Computed values

* CsTlMo2F6 [C2]: r²SCAN+U magnetization M 0.00 μB/atom
* WMo2B2 [P4/mbm]: r2SCAN magnetization M 0.00 μB/atom
* Hg6B8O15 [C2/c]: r²SCAN+rVV10 magnetization M 0.00 μB/atom
* Na2BaCdP2 [Pmc21]: r²SCAN+rVV10 bulk modulus K 39 GPa
* CsAu [Pnma]: r2SCAN density 6.85 g/cc, energy relative to competing phases -31 meV per atom, E_coh 2.42 eV per atom [measured: CsAu (CsCl type, Pm-3m): density 7.065 g/cm³]
* FeCo3 [Fm-3m]: r2SCAN density 8.64 g/cc, energy relative to competing phases 29 meV per atom, E_coh 4.79 eV per atom, electronic density of states at the Fermi level N(EF) 0.89 per eV per atom
* delafossite AgAlO2 [R-3m]: r2SCAN density 6.28 g/cc, energy relative to competing phases -59 meV per atom
* PbSiF6 [R-3m]: HSE06 calculated band gap 7.71 eV
* LuYO2I2 [Pmma]: HSE06+D3 magnetization M 0.00 μB/atom
* YAuTe2 [Pmn21]: r²SCAN+rVV10 density 7.64 g/cc, energy relative to competing phases 22 meV per atom, E_coh 4.34 eV per atom
* WCl4 [Fdd2], transition: Néel: r²SCAN+U+rVV10 fit to orders, Monte Carlo T_N from exchange constants fitted to spin-configuration energies 48 K
* KMn5O10 [P2_1/c]: r²SCAN+U bulk modulus K 36 GPa
* ThO2 [P-62m]: r²SCAN+rVV10 average volume per atom 13.4 Å^3/atom [measured: ThO2 (Fm-3m): volume 14.63 Å³/atom (diffraction)]
* AcCo2As2 [I4/mmm]: r2SCAN magnetization M 0.40 μB/atom
* NaMg2Cd2P3 [R-3m]: PBEsol density 3.76 g/cc
* TiSi2O6 [Fdd2]: r2SCAN density 2.17 g/cc, energy relative to competing phases 67 meV per atom, E_coh 6.51 eV per atom